* NiCuAl (Imm2): DFT (PBEsol) (remark: without LO-TO splitting) highest Γ-point phonon frequency 313 cm⁻¹
* zincblende zinc sulfide, (001)-plane biaxial strain: +1.6%: DFT-LDA electron band mass 0.16 mₑ; vs experiment: unstrained ZnS (cubic, F-43m): electron mass 0.34 m_e
* tungsten: GFN1-xTB (tight binding) atomic volume 17.1 Å^3/atom; vs experiment: volume 15.85 Å³/atom (diffraction)
* Ta3Mo (P4/mmm): DFT (PBEsol) atomic volume 17.0 Å^3/atom
* delta-Ni$_2$Al$_3$ (P$\bar{3}$m1), under uniaxial strain of +1% in the [0001] direction: DFT (PBEsol) calculated band gap 0.00 eV
* VRuSi (F-43m): DFT (PBEsol) density of electronic states g(E) within roughly 0.2 eV on either side of the Fermi level 1.574 states/eV per atom, ⟨v$_F$⟩ 2.286 10⁵ m/s, Hill-averaged shear modulus G$_H$ 38.61 GPa, E$_{VRH}$ 108.8 GPa, C11 237.7 GPa, C12 179.8 GPa
* 2H-tin disulfide, (0001)-plane biaxial strain: -1.6%: PBE+D3(BJ) out-of-plane strain normal to (0001) 1.339 %
* ordered Ga$_{0.5}$Al$_{0.5}$P (P3m1): DFT (PBEsol) C33 180.4 GPa, C44 38.60 GPa, Poisson's ratio from the Hill-averaged bulk and shear moduli 0.265, calculated Vickers hardness (empirical relation) 7.214 GPa, polycrystalline longitudinal sound velocity 6.782 km s⁻¹, aggregate shear-wave velocity V$_S$ 3.837 km s⁻¹